Simulation summary

TbRu2B2 (space group I4/mmm), uniaxially strained by -1% along [110]; DFT-PBEsol; length of lattice vector a 3.860 Å; lattice parameter c 9.228 Å; ρ 9.243 g cm⁻³; average nearest-neighbor distance 2.294 Å; shortest Tb nearest-neighbour distance 3.008 Å; largest Tb–ligand distance in the first coordination shell 3.173 Å
MgMn3OTe3 (space group C2); PBEsol+SOC; magnetic moment 0.0 μB/atom
HfScZn2 (space group Fm-3m); rSCAN; V/N 18 A^3/atom
TiCu2Al (space group Fm-3m); PET-OMAD-S (machine-learned potential); V/N 13 A^3/atom; vs expt.: volume = 13.66 Å³/atom (diffraction)
ZrPtPdZn (space group Imm2), cell parameters taken from ZrPtNiZn; DFT-r2SCAN; density of electronic states g(E) within roughly 0.2 eV on either side of the Fermi level 0.528 states/eV per atom; mean Fermi velocity ⟨v_F⟩ 5.116 10⁵ m/s
Zr2SnS2Se4 (space group P3m1); rVV10; c33 40.33 GPa; c44 9.65 GPa; Poisson's ratio (Voigt–Reuss–Hill average) 0.257
Sc4TiO8 (space group C2/m), +1.5% biaxial strain in the (010) plane; DFT-PBEsol; total energy per atom referenced to zero strain 4.293 meV atom⁻¹; mean in-plane stress (negative in compression) 3.751 GPa
HgSnAs2 (space group I-42d); DFT-HSE06 (remark: without LO-TO splitting); highest-frequency Γ mode without LO–TO splitting 231 1/cm
AgIn (space group P63/mmc); DFT-HSE06; density of electronic states g(E) within roughly 0.2 eV on either side of the Fermi level 0.384 states/eV per atom; mean Fermi velocity ⟨v_F⟩ 11.72 10⁵ m/s
MgZn4O5 (space group I-4m2); DFT-HSE06 (remark: without LO-TO splitting); highest-frequency Γ mode without LO–TO splitting 632 1/cm
SrAg6F8 (space group R-3), -1.5% uniaxial strain along [1-100]; DFT-PBEsol (remark: doubtful); average high-frequency dielectric constant 4.190; zero-frequency electronic refractive index (directional average) 2.047
LaPtSn (space group P-6m2); r2SCAN+rVV10; density of electronic states g(E) within roughly 0.2 eV on either side of the Fermi level 0.444 states/eV per atom; mean Fermi velocity ⟨v_F⟩ 4.897 10⁵ m/s
Pd8Te (space group I4/mmm); DFT-r2SCAN; V/N 16 A^3/atom
CsAcSeTe (space group R3m), uniaxially strained by -1.6% along [0001]; PBEsol+SOC; calculated E_g^dir 1.962 eV
TiHf3SSe7 (space group P3m1); rVV10; formation energy -1.3 eV/atom
In2Ge (space group C2/m); DFT-PBEsol; density of electronic states g(E) within roughly 0.2 eV on either side of the Fermi level 0.414 states/eV per atom